Simulation summary

- β-brass (CuZn): r2SCAN electrical resistivity at 300 K 3.9 uOhm cm; vs measured: resistivity = 6 μΩ cm (298 K)
- BaPtSi in P213: PBEsol electrical resistivity at 300 K 34.2 uOhm cm
- Zr6CuTe2 in P-62m: PBEsol electrical resistivity at 300 K 58.6 uOhm cm
- Y2AsS in R-3m: r2SCAN electrical resistivity at 300 K 18.0 uOhm cm
- rock-salt ScSe in Fm-3m: r2SCAN electrical resistivity at 300 K 65.5 uOhm cm
- TiTcAs2 in Pmc21: r2SCAN electrical resistivity at 300 K 111.1 uOhm cm
- LiMgIrAl in F-43m: r2SCAN electrical resistivity at 300 K 9.3 uOhm cm
- NbNiB in Cmcm: r2SCAN electrical resistivity at 300 K 27.6 uOhm cm
- Li2ZnGa in F-43m: r2SCAN electrical resistivity at 300 K 7.0 uOhm cm
- Mg2Pd in I4/mcm: PBEsol electrical resistivity at 300 K 7.2 uOhm cm
- NaAlGe in P4/nmm: PBEsol electrical resistivity at 300 K 134.1 uOhm cm; vs measured: resistivity = 300 μΩ cm (anti-PbFCl type, tetragonal, single crystal, in the basal plane, 300 K, four-terminal resistivity)
- CaPd2Au in P4/mmm: r2SCAN electrical resistivity at 300 K 6.2 uOhm cm
- Li2PtP in R-3m: r2SCAN electrical resistivity at 300 K 20.4 uOhm cm
- Nb2BAs in P63/mmc: PBEsol electrical resistivity at 300 K 26.1 uOhm cm
- LiMgAg2 in Fm-3m: r2SCAN electrical resistivity at 300 K 6.0 uOhm cm
- Nb3GaC2 in R3m: PBEsol electrical resistivity at 300 K 49.4 uOhm cm
- Pa3HfCo4Sn4 in P-43m: r2SCAN electrical resistivity at 300 K 106.8 uOhm cm
- SrRh2Ge2 in I4/mmm: PBEsol electrical resistivity at 300 K 15.0 uOhm cm
- PdAg2Cd in P4/mmm: PBEsol electrical resistivity at 300 K 3.6 uOhm cm
- ScBC in P-6m2: r2SCAN electrical resistivity at 300 K 7.6 uOhm cm
- LiNi2Sn in Fm-3m: r2SCAN electrical resistivity at 300 K 9.9 uOhm cm
- δ′-Ti2N in I41/amd: r2SCAN electrical resistivity at 300 K 38.1 uOhm cm
- LiIrZnAl in F-43m: r2SCAN electrical resistivity at 300 K 6.6 uOhm cm
- CsTi2Sb2H in P4/mmm: PBEsol electrical resistivity at 300 K 27.1 uOhm cm
- Th2GeAs in P4/mmm: r2SCAN electrical resistivity at 300 K 21.6 uOhm cm
- Sc4AgC2I in P-6m2: PBEsol electrical resistivity at 300 K 58.0 uOhm cm
- ScBeC in P-6m2: r2SCAN electrical resistivity at 300 K 14.4 uOhm cm
- NaSr3N in P63/mmc: r2SCAN electrical resistivity at 300 K 18.0 uOhm cm
- NiAl2 in Fm-3m: r2SCAN electrical resistivity at 300 K 5.5 uOhm cm
- Sr2N in R-3m: r2SCAN electrical resistivity at 300 K 8.5 uOhm cm
- LaIn3 in Pm-3m: PBEsol electrical resistivity at 300 K 16.0 uOhm cm; vs measured: resistivity = 15.7 μΩ cm (AuCu3 type, single crystal, 300 K, four-probe dc)
- CoNi2Be2Si2 in R-3m: r2SCAN electrical resistivity at 300 K 5.4 uOhm cm